Calculated properties

We ran SevenNet-l3i5+D3(BJ) (machine-learned potential) on AlInO3 (R3c) and found that its bulk modulus K is 174 GPa.
We ran PET-OMAD-S (machine-learned potential) on an α-SnS(010) slab (4.0 Å thick film) and found that its γ_surf is 0.32 J/m2.
When the (10-10) surface plane of niggliite (PtSn) (14.3 Å thick film) is calculated with optB88-vdW, the WF is 4.34 eV.
When an atomically thin sheet of HfTiTe4 is calculated with AM05, the density of states within about 0.4 eV of the Fermi energy is 0.368 states/eV per atom.
We ran r2SCAN+rVV10 on a ZrTiO4(001) slab (P2_1) (15.4 Å thick film) and found that its calculated E_g is 2.98 eV. In the lab, bulk ZrTiO4 (alloy, Pbcn) shows a band gap of 3.65 eV (diffuse reflectance at room temperature).
We ran PBEsol on a Ga2AlPAs2(010) slab (Imm2) (4.0 Å thick film) and found that its electron affinity χ is 3.61 eV.
We ran PBEsol on a sheet of BiSb3Te2Se4 and found that its formation energy per atom is -0.20 eV/atom.
When Pb8TeSSe6 (P2/m) is calculated with r2SCAN, the average bond length from S to its 6 closest atoms is 3.054 angstrom and the average bond length from Te to its 6 closest atoms is 3.188 angstrom.